When SmRbSe₂ (space group R-3m, rhombohedral) is calculated with r²SCAN+rVV10, the formation energy from the elements is -2.03 eV/atom.
When wulfenite (MoPbO₄) is calculated with r²SCANh, the theoretical energy gap is 3.72 eV.
When InAgS₂ (space group I-4m2, tetragonal) is calculated with PBE, the volume is 52.9 Å³/atom. Experimentally, InAgS2 (R-3m) has a volume of 19.76 Å³/atom (diffraction).
We ran PBE on Ta₂BaO₆ (space group Imma, orthorhombic) and found that its net magnetization is 0.00 μB/atom.
We ran HSE06 on Ac2TeSeF2 (space group P4/nmm) and found that its theoretical minimum vertical gap between the valence and conduction bands is 1.61 eV.
We ran PBE on Co₁₇Sr₂ (space group R-3m, rhombohedral) and found that its net magnetization is 1.44 μB/atom.
We ran r2SCAN on AuCeGe (space group P6₃mc, hexagonal) and found that its volume is 23.0 Å³/atom. As measured, it has a volume of 22.79 Å³/atom (diffraction).
When VLiF₃ (space group R-3, rhombohedral) (transition: Néel) is calculated with r²SCAN linear response, mean field, the T_N^MFA (linear response) is 558 K.
We ran PBE on Co₆ZrHfB₄ (space group P6/mmm, hexagonal) and found that its formation energy from the elements is -0.57 eV/atom.
We ran PBEsol+DMFT at 600 K with a fixed double counting, paramagnetic on MnLi₃Sb₂ (space group I-42d, tetragonal) (double counting: fixed, kelvin: 600) and found that its gap in the paramagnetic DMFT spectral function is 0.0 eV, its largest long-time local moment (z component, paramagnetic DMFT) is 3.9 μB and its largest single-axis instantaneous local moment from dynamical mean-field theory is 4.04 μB.
We ran r2SCAN on HfLi₂Cs₂Te₄ (space group C222, orthorhombic) and found that its volume is 38.6 Å³/atom.
We ran r²SCANh on AlInS₃ (space group R-3, rhombohedral) and found that its theoretical minimum vertical gap between the valence and conduction bands is 2.91 eV and its mass density is 4.05 g/cm³.
When MnLuPO (space group P4/nmm, tetragonal) is calculated with r2SCAN, the largest atom-resolved magnetic moment is 3.50 μB, the spontaneous magnetization is 0.00 T and the energy by which FM order is favored over the best competing order is -426 meV per magnetic atom.
When Na2PbP4O12 (space group I4/mcm) is calculated with r2SCAN, the net magnetization is 0.00 μB/atom.
We ran r2SCAN on LiTe (space group P42/mcm) and found that its mass density is 4.04 g/cm³, its energy relative to the most stable decomposition products is 166 meV atom⁻¹, its atomisation energy per atom is 2.65 eV/atom and its density of states at the Fermi energy is 0.21 per eV per atom.
When ReNiBiO₆ (space group P2₁, monoclinic) is calculated with r2SCAN, the mass density is 6.88 g/cm³, the energy relative to the most stable decomposition products is 53 meV atom⁻¹ and the atomisation energy per atom is 4.99 eV/atom.
When SnPtTe (space group Pca2₁, orthorhombic) is calculated with HSE06, the theoretical minimum vertical gap between the valence and conduction bands is 0.37 eV.
When CaHfO3 (space group Cmcm) is calculated with r²SCANh, the volume is 12.4 Å³/atom.
We ran a Pourbaix diagram (r²SCAN, with tabulated energies of ions and oxides) on WC-type VN (space group P-6m2) (pH: 7) and found that its Gibbs free energy relative to the stable Pourbaix phases at 1.23 V and pH 7 is 3.30 eV/atom, its mole fraction of constituent elements other than O and H leached or evolved as gas at 1.23 V, pH 7 is 100 % and its Pilling–Bedworth ratio for the O-containing solids formed at pH 7 and 1.23 V is 0.0.
We ran PBEsol on Al₂Ga₅Dy₂Ge₅ (space group P1, triclinic) and found that its formation energy from the elements is -0.23 eV/atom.
We ran r2SCAN on Ni₂Co₂LaB₄ (space group P-4, tetragonal) and found that its mass density is 7.14 g/cm³, its energy relative to the most stable decomposition products is 60 meV atom⁻¹, its atomisation energy per atom is 5.65 eV/atom and its density of states at the Fermi energy is 0.40 per eV per atom.
When Mn₂SrO₄ (space group P2₁/m, monoclinic) is calculated with r²SCAN+U+rVV10, the volume is 11.5 Å³/atom.
We ran r²SCAN+rVV10 on NaBiTe2 (space group R-3m) and found that its volume is 32.3 Å³/atom.
When GeAs (space group Fm-3m, cubic) is calculated with r²SCAN+D4, the net magnetization is 0.00 μB/atom.